DFT results

crystal	symmetry	functional	result	lab value
lithium silver magnesium fluoride (LiAgMgF4)	Imma, No. 74	DFT-r2SCAN	heat of formation -2.8 eV/atom	-
Lu-Ni-Pb compound Lu5NiPb3	P63/mcm, No. 193	DFT-r2SCAN	unscreened free-carrier plasma energy ħω_p 2.62 eV; lowest of the three principal unscreened plasma energies 2.12 eV; lowest plasmon energy 13.49 eV; solar absorptivity of the opaque material 46 %; VLT (10 nm film) 26 %; bandwidth of hyperbolic dispersion 0.00 eV	-
Sc-Pd compound ScPd7	Fm-3m, No. 225	DFT-r2SCAN	average volume of scandium atoms by Bader partitioning 9.8 Å3; average volume of palladium atoms by Bader partitioning 16.1 Å3	-
FrCuBr3	I4/mmm	r2SCAN+rVV10	ΔE(VB1–VB2) 0.40 eV	-
rubidium nickel oxide (Rb8Ni3O8)	C2/m, No. 12	r2SCAN+U	m*_DOS (electrons) 23 m_e; effective density of states in the conduction band at 300 K 2.9e+21 per cm³; energy separation to the next conduction band of the same spin 0.01 eV; hole effective mass 21 m_e; m_h* (DOS) 13 m_e; N_v at 300 K 1.2e+21 per cm³	-
Sr3Rh3Si2	Pnma	DFT-r2SCAN	electronic density of states at the Fermi level N(E_F) 0.51 per eV per atom	-
Sr-Zn-Ga compound Sr3Zn3Ga2	Cmcm, No. 63	DFT-r2SCAN	Sr-4d N(E_F) per eV per Sr atom 0.61; Zn-3d N(E_F) per eV per Zn atom 0.009; Ga-4s N(E_F) per eV per Ga atom 0.022; Ga-4p N(E_F) per eV per Ga atom 0.61	-
Y-Zn-Sn compound YZnSn	P63/mmc, No. 194	DFT-r2SCAN	plasma frequency 2.21 eV; rms Fermi velocity ⟨v_F²⟩^(1/2) 5.32 ×10⁵ m/s; λ × ρ_0 55.9 ×10⁻¹⁶ Ω m²; lowest free-carrier plasma energy 1.71 eV; plasma frequency along the direction where it is highest 2.42 eV; resistivity × MFP along the best axis 48.0 ×10⁻¹⁶ Ω m²	-
Y(OH)2F	P21/m	DFT-r2SCAN	4d-projected electron count per Y site in the occupied bands 1.1; yttrium 4d band centre (filled states only, valence band top at zero) -2.83 eV; 2p-projected electron count per O site in the occupied bands 5.0; oxygen 2p band centre (filled states only, valence band top at zero) -2.19 eV; 1s-projected electron count per H site in the occupied bands 0.3; hydrogen 1s band centre (filled states only, valence band top at zero) -5.03 eV	-
tin selenide (Sn2Se3)	R-3m, No. 166	r2SCAN+rVV10	average volume per atom 26 Å3/atom	-
La-Zn-In compound La2ZnIn2	C2/m, No. 12	DFT-r2SCAN	La-5d N(E_F) per eV per La atom 0.76; La-4f N(E_F) per eV per La atom 0.063; Zn-3d N(E_F) per eV per Zn atom 0.009; In-5s N(E_F) per eV per In atom 0.016; In-5p N(E_F) per eV per In atom 0.31	-
AuBrCs3F	P21/m, No. 11	r2SCAN+rVV10	5p-projected electron count per Cs site in the occupied bands 6.0; cesium 5p band centre (filled states only, valence band top at zero) -7.11 eV; 5d-projected electron count per Au site in the occupied bands 10; gold 5d band centre (filled states only, valence band top at zero) -0.99 eV; 4p-projected electron count per Br site in the occupied bands 5.8; bromine 4p band centre (filled states only, valence band top at zero) -1.36 eV	-
TbZn2PN4	I-42m	DFT-r2SCAN	5d-projected electron count per Tb site in the occupied bands 1.6; terbium 5d band centre (filled states only, valence band top at zero) -3.73 eV; 3d-projected electron count per Zn site in the occupied bands 9.9; zinc 3d band centre (filled states only, valence band top at zero) -6.22 eV; 3p-projected electron count per P site in the occupied bands 1.2; phosphorus 3p band centre (filled states only, valence band top at zero) -5.76 eV	-
Mg-Pt-Bi compound Mg2PtBi	P4/mmm, No. 123	DFT-r2SCAN	bulk modulus K 64 GPa	-
Ti-Zn compound Ti3Zn	I4/mmm, No. 139	DFT-r2SCAN	Re ε_r at 633 nm wavelength -2.5; ε″(633 nm) 27	-
V-W-Mo compound VWMo2	P4/mmm, No. 123	DFT-r2SCAN	plasma frequency 6.98 eV; rms Fermi velocity ⟨v_F²⟩^(1/2) 8.18 ×10⁵ m/s; λ × ρ_0 8.84 ×10⁻¹⁶ Ω m²; lowest free-carrier plasma energy 6.97 eV; plasma frequency along the direction where it is highest 7.01 eV; resistivity × MFP along the best axis 8.83 ×10⁻¹⁶ Ω m²	-
copper cobalt bromide (Cu2CoBr6)	Ibam, No. 72	r2SCAN+U+rVV10	average volume of copper atoms by Bader partitioning 13.5 Å3; average volume of cobalt atoms by Bader partitioning 13.6 Å3; average volume of bromine atoms by Bader partitioning 33.9 Å3	-
rubidium cobalt rhodium selenide (RbCoRhSe3)	P21/m, No. 11	DFT-r2SCAN	hull distance 5 meV per atom; cohesive energy of the solid 3.78 eV/atom; density 5.53 g/cc	-
Mn2NbAl	P4/mmm	DFT-r2SCAN	CIELAB lightness L* 75; colour parameter a* 1; CIE b* -2; C* 3	-
As3GeS2Sc6	C2/m, No. 12	DFT-r2SCAN	second-order elastic constant C46 -7.1 GPa	-
C13H16O4	P21, No. 4	r2SCAN+rVV10 shifted to the HSE06 gap	refractive index n_b at 589 nm 1.60; refractive index at 589 nm at 44° to the c axis 1.66; refractive index at 589 nm in a direction 38° from the a axis 1.73	-
Cl6OYb4	P63mc, No. 186	DFT-r2SCAN	d_NN(Yb–O) 2.22 Å; d_NN(Yb–Cl) 2.80 Å	-
RbSc(SeO3)(SeO4)	R-3m	DFT-r2SCAN	average volume per atom 17 Å3/atom	-
sodium hafnium iodide (Na2HfI6)	R-3, No. 148	r2SCAN+rVV10	in-plane (ab) electron effective mass 1.8 m_e; m_e*[001] 11 m_e	-
D019 Co3Mo	P63/mmc, No. 194	DFT-r2SCAN	heat of formation 0.1 eV/atom	formation enthalpy = -21.2 kJ/mol (298 K, solid-electrolyte emf data)
Ba-Ca-Mg compound BaCa2Mg	P4mm, No. 99	DFT-r2SCAN	400–700 nm absorption cross section per volume of a sphere in water in the small-particle limit 51 μm²/μm³; 700–1350 nm absorption cross section per volume of a sphere in water in the small-particle limit 6.6 μm²/μm³	-
zinc protactinium bromide (ZnPaBr6)	C2/m, No. 12	r2SCAN+rVV10	Pa spin moment magnitude (with SOC) 0.89 μ_B; net spin moment with SOC 0.93 μB per formula unit	-
lithium cadmium uranium sulfide (Li2CdUS4)	P2/m, No. 10	DFT-r2SCAN	4d-projected electron count per Cd site in the occupied bands 10; cadmium 4d band centre (filled states only, valence band top at zero) -8.96 eV; 6d-projected electron count per U site in the occupied bands 2.4; 5f-projected electron count per U site in the occupied bands 2.9; uranium 5f band centre (filled states only, valence band top at zero) -1.16 eV; 3p-projected electron count per S site in the occupied bands 4.8	-
Zn-Al compound ZnAl	R-3m, No. 166	DFT-r2SCAN	CIELAB lightness L* 91; colour parameter a* -1; CIE b* -5; C* 5	-
hafnium boride (Hf3B4)	Immm, No. 71	DFT-r2SCAN	average volume per atom 12 Å3/atom	-
scandium magnesium nitride (Sc3MgN)	P2/m, No. 10	DFT-r2SCAN	d_NN(Sc–N) 2.19 Å; d_NN(Sc–Mg) 3.19 Å	-
C6F6Na4O12Sn4	P-1, No. 2	DFT-r2SCAN	heat of formation -1.8 eV/atom	-